| Formula | Symmetry | System | Method | Remark | Result | experiment |
|---|---|---|---|---|---|---|
| Au6Ag2Ge | Cmmm | (010) surface, 14.1 Å film | PET-MAD-S 1.6 (machine-learned potential) | - | surface energy per unit area 0.95 J m⁻² | - |
| PbBiO2Cl | Cmcm, #63 | (110) face, 5.1 Å thin film | HSEsol | - | calculated minimum direct band gap 3.860 eV | PbBiO2Cl (Cmcm): optical gap 2.45 eV (at an unstated temperature, by diffuse reflectance, on a powder) |
| Mn3Cr5Co4Ge4 | P-43m, #215 | - | GGA-PBEsol | doubtful | density 8.522 g/cm^3; mean NN distance 2.464 angstrom; a-axis lattice constant 5.701 angstrom; mean bond length at the Cr site for 8-fold coordination 2.470 angstrom; mean bond length at the Mn site for 8-fold coordination 2.466 angstrom | - |
| BaCaAs2 | P-6m2, #187 | - | PET-OMAD-S (machine-learned potential) | - | elastic modulus C44 26.49 GPa; Poisson's ratio νH in the Hill approximation 0.263; longitudinal wave speed cL in a polycrystal 3.953 km s⁻¹; speed of sound (shear waves, polycrystal) 2.243 km s⁻¹; θD from the mean sound velocity 237.9 K | - |
| In2AlPBi2 | I-4m2 | - | rev-vdW-DF2 | - | average volume per atom 32.9 Å³/atom | - |
| BaCa2Au2 | I4/mmm, #139 | (100) face, 7.2 Å thin film | HSE06 hybrid DFT | - | work function 2.77 eV | - |
| La4ZrTi3Si4 | I-42m, #121 | - | PET-OMAD-S (machine-learned potential) | - | highest zone-center phonon frequency of the computed cell 297.9 1/cm; alloy formation enthalpy from the P4/nmm parent compounds LaZrSi and LaTiSi 6.098 meV/atom | - |
| SrRu2IrGa4 | R-3m, #166 | Mn on the Ir site (MnIr), on 1 of 4 sublattice sites | HSE12s | - | density of states within about 0.4 eV of the Fermi energy 0.393 states/eV per atom; spin polarisation near the Fermi level -4.03 %; maximum atom-resolved spin moment 4.279 Bohr magnetons | - |
| NbWSi2C4 | P3m1, #156 | neutral vacant Si site (VSi) (site 1 of 2), 32 atoms/cell | r2SCAN meta-GGA | - | density of states within about 0.4 eV of the Fermi energy 0.385 states/eV per atom | - |
| Ta5NbN3 | R3, #146 | neutral vacant Nb site (VNb), 36 atoms/cell | PBEsol+DMFT | - | largest lasting magnetic moment of any d shell in the paramagnetic regime 0.041 Bohr magnetons; max. instantaneous d moment 1.680 Bohr magnetons | - |
| CoNi3Ge4 | Pm, #6 | neutral vacant Ge site (VGe) (site 3 of 4), 32-atom simulation cell, with respect to the elemental phases | HSE06 hybrid DFT | doubtful: it includes the strain energy of another functional's geometry | defect formation energy 2.88 eV | - |
| Sr2CuO2Br | R-3m, #166 | I on the Br site (IBr), on 1 of 4 sublattice sites | r2SCAN meta-GGA | - | a-axis lattice constant 4.058 angstrom; lattice parameter c 28.68 angstrom; average bond length at the dopant site (6 nearest neighbors) 3.347 angstrom; change in average atomic volume 2.058 % | - |
| BaCrS3 | P63/mmc | (10-10) surface, 22.8 Å film | GGA-PBEsol | - | calculated band-gap energy 0.00 eV | - |
| Cu2GeSSe2 | Cmc21, #36 | (100) face, 5.8 Å thin film | r2SCAN meta-GGA | - | surface energy per unit area 0.24 J m⁻² | - |
| Ba2Au2Sn | Immm, #71 | (100) face, 9.5 Å thin film | r²SCAN+SOC | doubtful: it includes the strain energy of another functional's geometry | surface energy per unit area 0.58 J m⁻² | - |
| D03 Fe3Ga | - | Be on the Fe site (BeFe) (next to 4 Fe and 4 Ga), on 1 of 24 sublattice sites | PBEsol+DMFT | - | largest lasting magnetic moment of any d shell in the paramagnetic regime 2.249 Bohr magnetons; max. instantaneous d moment 2.556 Bohr magnetons | - |
| Ti3InO | Cmcm | neutral Ti vacancy (15-fold site), 30-atom cell, from the pure elements | vdW-DF2 | doubtful: it includes the strain energy of another functional's geometry | defect formation energy 1.01 eV | - |
| alpha-UO3 | P-3m1, #164 | (10-10) face, 9.8 Å thin film | r2SCAN meta-GGA | - | calculated minimum direct band gap 1.897 eV | bulk UO3 (P21): band gap 2.17 eV (experimental value quoted from Idriss) |
| MgLa2MoO6 | R-3, #148 | neutral vacant O site (VO), 30 atoms/cell | HSE06 hybrid DFT | - | density of states within about 0.4 eV of the Fermi energy 0.006 states/eV per atom; total spin moment per cell 8 Bohr magnetons; maximum atom-resolved spin moment 1.861 Bohr magnetons | - |
| HfSe3 | P21/m, #11 | two-dimensional structure, thickness of 2 layers | mBEEF | - | ionization potential 5.78 eV | - |
| ZrNbGa | I4/mmm, #139 | - | v2-sregTM | - | density of states within about 0.2 eV of the Fermi energy 0.838 states/eV per atom | - |
| Ag2CuAl2 | R-3m, #166 | - | EV93 | - | density of states within about 0.2 eV of the Fermi energy 0.301 states/eV per atom | - |
| Sr2NF | - | thin (001)-oriented layer, thickness ≈ 13 Å, H substituted for the outermost F | HSE06 hybrid DFT | - | calculated minimum direct band gap 1.945 eV | - |
| RuRh3Co2 | P3m1, #156 | - | MACE-MPA-0 (machine-learned potential) | - | VRH shear modulus G 121.5 GPa; polycrystalline Young's modulus (Hill) 314.2 GPa; elastic modulus C11 466.0 GPa; elastic modulus C12 183.9 GPa; elastic modulus C13 141.4 GPa; elastic modulus C33 416.1 GPa | - |